{"formula": "W5Mo4", "sg": "I4/mmm", "case": "+1.5% uniaxial strain along [110]", "xc": "r²SCAN", "unit cell dimension a [Å]": 9.537, "c-axis length [Å]": 3.157, "mass density [g/cc]": 15.07, "average nearest-neighbor distance [Å]": 2.727, "minimum distance from W to its nearest neighbors [Å]": 2.727, "maximum distance from W to its first-shell neighbors [Å]": 2.766}
{"formula": "CsBe4As3", "sg": "P4/mmm", "case": "-3% uniaxial strain along [001]", "xc": "HSE06", "unit cell dimension a [Å]": 3.813, "c-axis length [Å]": 10.09, "mass density [g/cc]": 4.457, "average nearest-neighbor distance [Å]": 2.439, "minimum distance from Be to its nearest neighbors [Å]": 2.251, "maximum distance from Be to its first-shell neighbors [Å]": 2.870}
{"formula": "monoclinic C2H8N2", "sg": "P2_1/c, #14", "xc": "HSE06+D3", "unit cell dimension a [Å]": 5.002, "b lattice parameter [Å]": 5.110, "c-axis length [Å]": 7.078, "mass density [g/cc]": 1.182, "average nearest-neighbor distance [Å]": 1.056, "β (conventional cell) [degrees]": 111.1, "measured": "a = 5.065, b = 7.181, c = 5.508 Å (224 K, X-ray diffraction, on the paper's own axes)"}
{"formula": "monoclinic RuWMoO8", "sg": "Cm, #8", "case": "(100) in-plane biaxial strain of -0.75%", "xc": "PBEsol", "unit cell dimension a [Å]": 20.31, "b lattice parameter [Å]": 3.797, "c-axis length [Å]": 3.722, "mass density [g/cc]": 5.888, "average nearest-neighbor distance [Å]": 1.848, "minimum distance from W to its nearest neighbors [Å]": 1.761}